the learned potential PET-MAD, at its own relaxed structure and not DFT's run on Pt7Ta4Te6 (P6_3/m, #176) finished: V0 (MLIP-relaxed structure) = 23.73 A^3/atom, formation energy from a machine learning potential at its own optimized geometries = -0.428 eV per atom, ML-potential decomposition energy (negative if stable, all structures relaxed with the same potential) = 181 meV per atom
the learned potential PET-MAD, at its own relaxed structure and not DFT's run on Ca2Zr3Se8 (R-3m) finished: V0 (MLIP-relaxed structure) = 28.58 A^3/atom, formation energy from a machine learning potential at its own optimized geometries = -1.775 eV per atom, ML-potential decomposition energy (negative if stable, all structures relaxed with the same potential) = 31 meV per atom
the learned potential PET-OMATPES, at its own relaxed structure and not DFT's run on CeScH6 (Pmm2, #25) finished: V0 (MLIP-relaxed structure) = 8.48 A^3/atom, formation energy from a machine learning potential at its own optimized geometries = -0.542 eV per atom, ML-potential decomposition energy (negative if stable, all structures relaxed with the same potential) = 74 meV per atom
the learned potential PET-MAD, at its own relaxed structure and not DFT's run on CaBi (P6_3/mmc, #194) finished: V0 (MLIP-relaxed structure) = 34.80 A^3/atom, formation energy from a machine learning potential at its own optimized geometries = -0.938 eV per atom, ML-potential decomposition energy (negative if stable, all structures relaxed with the same potential) = -13 meV per atom
the learned potential PET-MAD, at its own relaxed structure and not DFT's run on WGa (R-3m) finished: V0 (MLIP-relaxed structure) = 15.55 A^3/atom, formation energy from a machine learning potential at its own optimized geometries = 0.200 eV per atom, ML-potential decomposition energy (negative if stable, all structures relaxed with the same potential) = 230 meV per atom
the learned potential PET-MAD, at its own relaxed structure and not DFT's run on Na2Pb (Cmcm, #63) finished: V0 (MLIP-relaxed structure) = 27.94 A^3/atom, formation energy from a machine learning potential at its own optimized geometries = -0.249 eV per atom, ML-potential decomposition energy (negative if stable, all structures relaxed with the same potential) = 14 meV per atom
the learned potential PET-MAD, at its own relaxed structure and not DFT's run on BaMg2 (P4/nmm) finished: V0 (MLIP-relaxed structure) = 37.77 A^3/atom, formation energy from a machine learning potential at its own optimized geometries = -0.058 eV per atom, ML-potential decomposition energy (negative if stable, all structures relaxed with the same potential) = 74 meV per atom [measured: BaMg2 (P63/mmc): volume = 34.04 Å³/atom (293 K, diffraction); BaMg2 (β): formation enthalpy = -6.3 kJ/mol, or -0.0218 eV/atom]
the learned potential PET-MAD, at its own relaxed structure and not DFT's run on Pt2O3 (Ia-3, #206) finished: V0 (MLIP-relaxed structure) = 12.03 A^3/atom, formation energy from a machine learning potential at its own optimized geometries = -0.251 eV per atom, ML-potential decomposition energy (negative if stable, all structures relaxed with the same potential) = 334 meV per atom
the learned potential PET-MAD, at its own relaxed structure and not DFT's run on Ca4SnBi4 (Pa-3, #205) finished: V0 (MLIP-relaxed structure) = 34.33 A^3/atom, formation energy from a machine learning potential at its own optimized geometries = -0.532 eV per atom, ML-potential decomposition energy (negative if stable, all structures relaxed with the same potential) = 302 meV per atom
the learned potential PET-MAD, at its own relaxed structure and not DFT's run on BaOsC2 (P4/mmm, #123) finished: V0 (MLIP-relaxed structure) = 17.94 A^3/atom, formation energy from a machine learning potential at its own optimized geometries = 0.333 eV per atom, ML-potential decomposition energy (negative if stable, all structures relaxed with the same potential) = 458 meV per atom
the learned potential PET-OMATPES, at its own relaxed structure and not DFT's run on Co4B4Te (C2/c, #15) finished: V0 (MLIP-relaxed structure) = 11.20 A^3/atom, formation energy from a machine learning potential at its own optimized geometries = -0.160 eV per atom, ML-potential decomposition energy (negative if stable, all structures relaxed with the same potential) = 114 meV per atom
the learned potential PET-OMATPES, at its own relaxed structure and not DFT's run on CrGa4Ge (P6322) finished: V0 (MLIP-relaxed structure) = 16.71 A^3/atom, formation energy from a machine learning potential at its own optimized geometries = 0.109 eV per atom, ML-potential decomposition energy (negative if stable, all structures relaxed with the same potential) = 243 meV per atom
the learned potential PET-MAD, at its own relaxed structure and not DFT's run on MgZrSnO4 (Pna2_1, #33) finished: V0 (MLIP-relaxed structure) = 12.63 A^3/atom, formation energy from a machine learning potential at its own optimized geometries = -2.726 eV per atom, ML-potential decomposition energy (negative if stable, all structures relaxed with the same potential) = 144 meV per atom
the learned potential PET-MAD, at its own relaxed structure and not DFT's run on NbAuSn2 (P3_121, #152) finished: V0 (MLIP-relaxed structure) = 21.21 A^3/atom, formation energy from a machine learning potential at its own optimized geometries = -0.160 eV per atom, ML-potential decomposition energy (negative if stable, all structures relaxed with the same potential) = -15 meV per atom
the learned potential PET-MAD, at its own relaxed structure and not DFT's run on Ir3O5 (Cmcm, #63) finished: V0 (MLIP-relaxed structure) = 12.28 A^3/atom, formation energy from a machine learning potential at its own optimized geometries = -0.459 eV per atom, ML-potential decomposition energy (negative if stable, all structures relaxed with the same potential) = 428 meV per atom
the learned potential PET-OMATPES, at its own relaxed structure and not DFT's run on Ni2TiTe4 (Imma, #74) finished: V0 (MLIP-relaxed structure) = 23.43 A^3/atom, formation energy from a machine learning potential at its own optimized geometries = -0.393 eV per atom, ML-potential decomposition energy (negative if stable, all structures relaxed with the same potential) = 108 meV per atom
the learned potential PET-MAD, at its own relaxed structure and not DFT's run on LaYMgO4 (P-3m1, #164) finished: V0 (MLIP-relaxed structure) = 14.04 A^3/atom, formation energy from a machine learning potential at its own optimized geometries = -3.461 eV per atom, ML-potential decomposition energy (negative if stable, all structures relaxed with the same potential) = 100 meV per atom
the learned potential PET-OMATPES, at its own relaxed structure and not DFT's run on Ni2ZrS4 (Cc, #9) finished: V0 (MLIP-relaxed structure) = 17.30 A^3/atom, formation energy from a machine learning potential at its own optimized geometries = -0.930 eV per atom, ML-potential decomposition energy (negative if stable, all structures relaxed with the same potential) = 96 meV per atom
the learned potential PET-MAD, at its own relaxed structure and not DFT's run on Mg5Si6 (C2/m, #12) finished: V0 (MLIP-relaxed structure) = 17.92 A^3/atom, formation energy from a machine learning potential at its own optimized geometries = 0.066 eV per atom, ML-potential decomposition energy (negative if stable, all structures relaxed with the same potential) = 207 meV per atom
the learned potential PET-MAD, at its own relaxed structure and not DFT's run on Au2RuTe3 (C2/m, #12) finished: V0 (MLIP-relaxed structure) = 27.79 A^3/atom, formation energy from a machine learning potential at its own optimized geometries = -0.050 eV per atom, ML-potential decomposition energy (negative if stable, all structures relaxed with the same potential) = 180 meV per atom
the learned potential PET-MAD, at its own relaxed structure and not DFT's run on Ti2SiO6 (C2, #5) finished: V0 (MLIP-relaxed structure) = 16.44 A^3/atom, formation energy from a machine learning potential at its own optimized geometries = -3.133 eV per atom, ML-potential decomposition energy (negative if stable, all structures relaxed with the same potential) = 100 meV per atom
the learned potential PET-MAD, at its own relaxed structure and not DFT's run on Nb2InSn2 (Cmce, #64) finished: V0 (MLIP-relaxed structure) = 21.24 A^3/atom, formation energy from a machine learning potential at its own optimized geometries = -0.154 eV per atom, ML-potential decomposition energy (negative if stable, all structures relaxed with the same potential) = -2 meV per atom
the learned potential PET-OMATPES, at its own relaxed structure and not DFT's run on CrC3O6 (P-1, #2) finished: V0 (MLIP-relaxed structure) = 10.71 A^3/atom, formation energy from a machine learning potential at its own optimized geometries = -1.435 eV per atom, ML-potential decomposition energy (negative if stable, all structures relaxed with the same potential) = 45 meV per atom
the learned potential PET-MAD, at its own relaxed structure and not DFT's run on Ba2CaY2C3 (P-1) finished: V0 (MLIP-relaxed structure) = 30.10 A^3/atom, formation energy from a machine learning potential at its own optimized geometries = -0.260 eV per atom, ML-potential decomposition energy (negative if stable, all structures relaxed with the same potential) = 46 meV per atom
the learned potential PET-MAD, at its own relaxed structure and not DFT's run on CaRuSiSe5 (C2/c, #15) finished: V0 (MLIP-relaxed structure) = 23.55 A^3/atom, formation energy from a machine learning potential at its own optimized geometries = -0.753 eV per atom, ML-potential decomposition energy (negative if stable, all structures relaxed with the same potential) = 231 meV per atom
the learned potential PET-MAD, at its own relaxed structure and not DFT's run on ScGeNbO6 (P-1) finished: V0 (MLIP-relaxed structure) = 12.04 A^3/atom, formation energy from a machine learning potential at its own optimized geometries = -2.770 eV per atom, ML-potential decomposition energy (negative if stable, all structures relaxed with the same potential) = 82 meV per atom
the learned potential PET-MAD, at its own relaxed structure and not DFT's run on LaAg4 (I4/mmm, #139) finished: V0 (MLIP-relaxed structure) = 22.08 A^3/atom, formation energy from a machine learning potential at its own optimized geometries = -0.130 eV per atom, ML-potential decomposition energy (negative if stable, all structures relaxed with the same potential) = 97 meV per atom
the learned potential PET-MAD, at its own relaxed structure and not DFT's run on Zn2MoSiN4 (Cmmm, #65) finished: V0 (MLIP-relaxed structure) = 11.78 A^3/atom, formation energy from a machine learning potential at its own optimized geometries = -0.506 eV per atom, ML-potential decomposition energy (negative if stable, all structures relaxed with the same potential) = 200 meV per atom
the learned potential PET-MAD, at its own relaxed structure and not DFT's run on BaAuInO4 (Pnna, #52) finished: V0 (MLIP-relaxed structure) = 15.98 A^3/atom, formation energy from a machine learning potential at its own optimized geometries = -1.656 eV per atom, ML-potential decomposition energy (negative if stable, all structures relaxed with the same potential) = 44 meV per atom
the learned potential PET-MAD, at its own relaxed structure and not DFT's run on La2Ge (I4/mmm, #139) finished: V0 (MLIP-relaxed structure) = 29.72 A^3/atom, formation energy from a machine learning potential at its own optimized geometries = -0.724 eV per atom, ML-potential decomposition energy (negative if stable, all structures relaxed with the same potential) = 29 meV per atom
the learned potential PET-OMATPES, at its own relaxed structure and not DFT's run on CeNb2Sb4 (Cmcm, #63) finished: V0 (MLIP-relaxed structure) = 25.16 A^3/atom, formation energy from a machine learning potential at its own optimized geometries = -0.474 eV per atom, ML-potential decomposition energy (negative if stable, all structures relaxed with the same potential) = 171 meV per atom
the learned potential PET-MAD, at its own relaxed structure and not DFT's run on Tc4Os3Al (Pmmm, #47) finished: V0 (MLIP-relaxed structure) = 14.28 A^3/atom, formation energy from a machine learning potential at its own optimized geometries = 0.030 eV per atom, ML-potential decomposition energy (negative if stable, all structures relaxed with the same potential) = 228 meV per atom